beta-CuCNS (space group R3m) was studied in GW (G0W0@PBEsol), where its computed bandgap equals 3.1 eV. In experiments on CuCNS (R3m), the band gap is 3.6 eV (beta, hexagonal (rhombohedral), powder, UV-visible absorption).
Within HSE, the (100) face of orthorhombic Ni2BaSi (space group Pmmn) (film thickness 10.0 Å) is found to have a computed bandgap of 0.0 eV.
Within GGA-PBEsol, the (100) face of tetragonal Mo4W4Ta (space group I4/mmm) (film thickness 18.9 Å) is found to have a computed bandgap of 0.0 eV.
orthorhombic K2RbI3 (space group Immm) was studied in vdW-DF3-opt1, where its computed bandgap equals 3.9 eV.
Within HSE12, the (110) face of full-Heusler SnNiRh2 (film thickness 4.3 Å) is found to have a computed bandgap of 0.0 eV.
Within WC, Nb3V2Tl (space group Cmmm) is found to have a computed bandgap of 0.0 eV.
Within LDA, tetragonal IrW2Ta2 (space group I4/mmm) is found to have a computed bandgap of 0.0 eV.
The (001) face of tetragonal PdRb2H2 (space group I4/mmm) (film thickness 6.3 Å) was studied in HISS, where its computed bandgap equals 1.7 eV.
The (001) face of orthorhombic Al5Pd6 (space group Immm) (film thickness 12.9 Å) was studied in HSE, where its computed bandgap equals 0.0 eV.
Within HSE, the (100) face of tetragonal Ni5Pt4 (space group I4/mmm) (film thickness 15.6 Å) is found to have a computed bandgap of 0.0 eV.
monoclinic ordered GeMgSe1.5Te0.5 (space group Cm) was studied in B3LYP, where its computed bandgap equals 1.5 eV.
The (010) face of orthorhombic AgPt (space group Pmmn) (film thickness 9.4 Å) was studied in HSEsol+SOC, where its computed bandgap equals 0.0 eV.